formula & space group & system & theory & remark & result & lab value \\
\hline
Mo3Ru6Ni & P3m1 & +0.5% uniaxial strain along [1-100] & GGA-PBEsol & - & cell volume per atom 13.7 A^3/atom & - \\
rhombohedral perovskite LaAlO$_{3}$ & - & under an applied pressure of 9 GPa & HSE & - & calculated lowest direct bandgap 5.389 eV & LaAlO3 (R-3c) at ambient pressure: band gap 5.6 eV (single crystal, optical measurement) \\
TiSi2O6 & C222 & -0.8% uniaxial strain along [010] & rigid-ion Morse (force field) & - & strain energy E$_{s}$ 0.278 meV per atom; applied uniaxial stress (σ > 0 for tension) -0.706 GPa & - \\
ScGaAl$_{2}$N$_{4}$ & Cm, #8 & - & GGA-PBEsol & - & calculated energy band gap 3.01 eV & - \\
MgZnGe$_{2}$O$_{6}$ & R3, #146 & - & GGA-PBEsol & - & cell volume per atom 9.9 A^3/atom & - \\
CuAu-ordered CuInS$_{2}$ & P$\bar{4}$m2, #115 & uniaxial [100] strain of -1% & PET-OMAD-S (machine-learned potential) & - & lowest zone-center optical phonon frequency (negative if imaginary) 60.94 cm-1 & - \\
t-HfO$_{2}$ & - & uniaxial [001] strain of +2% & GGA-PBEsol & - & strain averaged over the two transverse directions -0.208 % & - \\
Zr$_{2}$AlC MAX phase & P6$_{3}$/mmc, #194 & uniaxial [0001] strain of +0.5% & SevenNet-0 (machine-learned potential) & - & cell volume per atom 17.6 A^3/atom & - \\
Pd$_{2}$RuNiGe$_{2}$ & P$\bar{6}$m2, #187 & - & PET-OMat-S (machine-learned potential) & - & cell volume per atom 14.2 A^3/atom & - \\
Nowotny–Juza LiZnAs & - & - & PBEsol+D3 & - & isotropic shear modulus μ (Hill approximation) 43.94 GPa; E$_{VRH}$ 106.7 GPa; elastic tensor component C$_{11}$ 108.6 GPa; elastic tensor component C$_{12}$ 39.01 GPa; elastic tensor component C$_{44}$ 51.34 GPa & - \\
austenite (Fe) & - & - & GGA-PBE & not the ground state; doubtful & ν (Hill average) 0.196; v$_{L}$ (polycrystal) 6.510 km s⁻¹; shear sound speed (polycrystalline) 4.004 km s⁻¹; θ$_{D}$ from the mean sound velocity 600.0 K & Fe (Im-3m): longitudinal speed of sound 5.85 km/s (polycrystal, 293 K), transverse speed of sound 3240 m/s (293 K), Debye temperature 464 K (300 K, from elastic constants); Fe (α): Poisson's ratio 0.29 (298 K, isotropic solid) \\
BiAsSe$_{2}$Te & - & two-dimensional (2D) nanosheet & GGA-PBEsol & doubtful & EA 4.95 eV & - \\
CsHgVF$_{6}$ & Imma, #74 & - & PBE+U & - & total magnetic moment per atom 0.00 Bohr magnetons per atom & - \\
CsCl-type CoFe & - & under an applied pressure of 12 GPa & MACE-MPA-0 (machine-learned potential) & - & cell volume per atom 11.1 A^3/atom & CoFe (Pm-3m) at ambient pressure: volume 11.66 Å³/atom (diffraction) \\
AlB$_{3}$N$_{2}$P$_{2}$ & Amm2, #38 & - & GFN1-xTB (tight binding) & doubtful: it relaxed to a cell whose proportions differ from the given one's by over 8% & hole conductivity effective mass (directional harmonic mean) 0.263 m0 & - \\
TiCrAlC & P63mc & - & DFT-LDA & doubtful: it includes the strain energy of another functional's geometry & formation energy per atom -0.49 eV/atom & - \\
As$_{2}$STe$_{2}$ & R3m, #160 & lattice parameters set to Sb$_{2}$STe$_{2}$ values & revPBE+D3(BJ) & - & hole conductivity effective mass (directional harmonic mean) 0.259 m0 & - \\
Ga$_{4}$Te$_{3}$Se & P3m1, #156 & uniaxial [0001] strain of +3% & r²SCAN & - & m$_{e}$* 0.17 m0 & - \\
YInSiMoS$_{8}$ & I$\bar{4}$m2, #119 & - & PET-MAD-S 1.6 (machine-learned potential) & without LO-TO splitting & top zone-centre optical mode 538 cm-1 & - \\
C54-TiSi$_{2}$ & - & under an applied pressure of 5 GPa & r²SCAN & - & longest Ti bond length in the first coordination shell 2.742 Å; relative volume change -3.143 % & - \\
MnFeCo$_{6}$ & P4/mmm, #123 & uniaxial [110] strain of -2.4% & MEAM (force field) & - & strain energy E$_{s}$ 4.929 meV per atom; applied uniaxial stress (σ > 0 for tension) -6.038 GPa & - \\
PtNi & R-3m & - & GGA-PBEsol & - & c-axis unscreened plasma energy 6.012 eV; product of resistivity and electron mean free path along the c direction 5.869 10⁻¹⁶ Ω m² & - \\
AgLi$_{2}$CuS$_{2}$ & P$\bar{6}$m2, #187 & - & PBE+D3 & - & calculated energy band gap 0.26 eV & - \\
WMo$_{5}$Cr$_{2}$N$_{8}$ & Cm, #8 & - & GGA-PBE & - & density of states N(E) averaged over approximately E$_{F}$ ± 0.4 eV 0.459 states/eV per atom & - \\
LaY$_{2}$GaO$_{6}$ & P3m1, #156 & - & MACE-MPA-0 (machine-learned potential) & - & lowest zone-center optical phonon frequency (negative if imaginary) -84.89 cm-1 & - \\
γ-In$_{2}$S$_{3}$ & P$\bar{3}$m1, #164 & -1% (0001) biaxial strain & HSE06@PBE & - & calculated lowest direct bandgap 1.851 eV & unstrained In2S3 (β, I41/amd): smallest direct gap 2.03 eV (300 K, optical) \\
Ru$_{2}$Co$_{2}$Cu$_{3}$Al$_{7}$ & P4mm, #99 & +1.6% (001) biaxial strain & PET-OMat-S (machine-learned potential) & - & cell volume per atom 13.1 A^3/atom & - \\
Ge3C & R3m & at 8 GPa & DFT-LDA & - & density of states at the Fermi level 0.163 states/eV per atom; average band velocity magnitude at E$_{F}$ 5.668 10⁵ m/s & - \\
Sb$_{2}$Se$_{3}$ & - & two-dimensional (2D) nanosheet & HSE06@PBE & doubtful: the step to a band edge, which was taken from another method's bands, may not hold here & VBM depth below vacuum 5.48 eV & - \\
Sb$_{2}$SSeI$_{2}$ & - & two-dimensional (2D) nanosheet & HSE06@PBE & - & EA 4.13 eV & - \\
YAlN$_{2}$ & C2/m, #12 & - & r²SCAN & - & formation energy per atom -1.39 eV/atom & - \\
SnTe & Fm$\bar{3}$m, #225 & lattice parameters set to GeTe values & GGA-PBE & - & B$_{0}$ 88 GPa & unstrained SnTe (cubic, Fm-3m): bulk modulus 44.7 GPa (single crystal, 150 K, from single-crystal elastic constants) \\